Experiment gives Tl2TeCl6 (Fm-3m) a volume of 28.68 Å³/atom (diffraction). DFT (PBE) predicts that Tl₂TeCl₆ (Fm3̄m) has an average volume per atom of 31.2 Å³/atom.